Computed values

We ran PET-OMat-S (machine-learned potential) on TiSiC₂ (P4̄m2) and found that its bulk modulus K is 173 GPa.

We ran LDA on α′-CoFe and found that its bulk modulus K is 250 GPa. As measured, it has a bulk modulus of 188 GPa (300 K).

When tungsten trisulfide (P6/mmm) is calculated with PET-OMAD-S (machine-learned potential), the bulk modulus K is 76 GPa.

When SnTe (P63/mmc) (started as NiAs type) is calculated with PBEsol, the bulk modulus K is 43 GPa. Experiment gives SnTe (cubic, Fm-3m) a bulk modulus of 44.7 GPa (single crystal, 150 K, from single-crystal elastic constants).

When In₄Ga₃P₆As (R3m) is calculated with PET-OMat-S (machine-learned potential), the bulk modulus K is 62 GPa.

We ran GFN1-xTB (tight binding) on TaW₂MoS₈ (P6̄m2) and found that its bulk modulus K is 60 GPa.

We ran SevenNet-l3i5 (machine-learned potential) on Mg₄YNbO₈ (I4̄) and found that its bulk modulus K is 81 GPa.

We ran rev-vdW-DF2 on SnCuO₂ (P4mm) and found that its bulk modulus K is 41 GPa.

We ran PBE+U on MgFeF₄ (Cmmm) and found that its bulk modulus K is 96 GPa.

When MoRu₂Al (Fm3̄m) is calculated with LDA, the bulk modulus K is 279 GPa.

When Ga5P3As2 (Imm2) is calculated with PBEsol, the bulk modulus K is 78 GPa.

We ran PBEsol on HgZnSe2 (P3m1) and found that its bulk modulus K is 56 GPa.

We ran PET-OMAD-S (machine-learned potential) on Pb3Sn (C2/m) (remark: doubtful) and found that its bulk modulus K is 43 GPa.

We ran MACE-MPA-0 (machine-learned potential) on CdZnW₂O₈ (P2) and found that its bulk modulus K is 117 GPa.

We ran PBEsol on NaIrSi3 (I4mm) and found that its bulk modulus K is 104 GPa.

When PbCdI₄ (P3m1) is calculated with PBE+D3(BJ), the bulk modulus K is 15 GPa.

When Li2PdH4 (I4/mmm) is calculated with MACE-MPA-0+D3(BJ) (machine-learned potential), the bulk modulus K is 34 GPa.

When Mg₃GaN (Pm3̄m) is calculated with r²SCAN, the bulk modulus K is 84 GPa.

We ran SevenNet-0 (machine-learned potential) on TaVO₄ (Pmn2₁) and found that its bulk modulus K is 129 GPa.

When TiTaAl2 (P4/mmm) is calculated with PET-OMat-S (machine-learned potential), the bulk modulus K is 129 GPa.

When FePdNi₂ (P4/mmm) is calculated with PET-OMat-S (machine-learned potential), the bulk modulus K is 168 GPa.

We ran MACE-MPA-0 (machine-learned potential) on Co8GeSi7 (R3) and found that its bulk modulus K is 245 GPa.

We ran MACE-MPA-0 (machine-learned potential) on TaNb₃V₂C₃ (Cm) and found that its bulk modulus K is 240 GPa.

When willemite-II Si3N4 (I-43d) is calculated with CHGNet 0.3.0 (machine-learned potential), the bulk modulus K is 223 GPa. In the lab, Si3N4 (β, P63/m) shows a bulk modulus of 236 GPa.